{"formula": "PbGeCO", "sg": "P3m1", "xc": "DFT-LDA", "heat of formation [eV atom⁻¹]": -0.14}
{"formula": "norsethite BaMgC2O6", "sg": "R-3m, no. 166", "case": "initial space group R32", "experiment": "formation enthalpy -2351 kJ/mol (powder, 298.15 K, temperature dependence of the solubility product)", "xc": "GGA-PBE", "heat of formation [eV atom⁻¹]": -2.19}
{"formula": "strontium zinc vanadium oxide (Sr6ZnV2O12)", "sg": "C2/m, no. 12", "xc": "PBE+U", "heat of formation [eV atom⁻¹]": -2.87}
{"formula": "Ge2 O8 Si1 Zr1", "sg": "P3m1, no. 156", "xc": "r²SCAN", "remark": "doubtful: it includes the strain energy of another functional's geometry", "heat of formation [eV atom⁻¹]": -2.42}